Calculated properties

1. rhombohedral LaMnO3: HSEsol calculated energy band gap 0.00 eV; vs observed: LaMnO3 (Pnma): band gap 1.1 eV (approximate value)
2. AlGa3In2Sb6 (P3m1): PBEsol ρ 5.398 g/cm³, average nearest-neighbor distance ⟨dNN⟩ 2.677 angstrom, unit-cell edge length a 4.425 angstrom, c 21.70 angstrom, mean bond length between the Sb site and its 4 nearest neighbours 2.712 angstrom
3. 1T-SnSe2 (P-3m1): LDA calculated Eg (direct) 0.911 eV; vs observed: smallest direct gap 1.62 eV (optical measurement)
4. HgBe3S2Se2 (Pmm2), +2% biaxial strain in the (010) plane, other dimensions held: r²SCAN average nearest-neighbor distance ⟨dNN⟩ 2.255 angstrom, minimum first-shell distance around Be 2.177 angstrom, longest Be bond length in the first coordination shell 2.275 angstrom
5. ReO3-type O3W, uniaxially strained by -1% along [001]: GW (G0W0 from LDA) calculated energy band gap 1.21 eV; vs observed: unstrained O3W (P21/c): band gap 2.8 eV (approximate)
6. PtSn4Te10 (P-3m1), at 8 GPa: r²SCAN DOS within ~0.4 eV of EF 0.424 states/eV per atom
7. HfTiO4 (P-421m): PBE directionally averaged hole effective mass (harmonic mean) 2.492 m_e
8. TiSiC2 (P63mc): PBEsol (remark: doubtful: it includes the strain energy of another functional's geometry) formation energy -0.09 eV atom⁻¹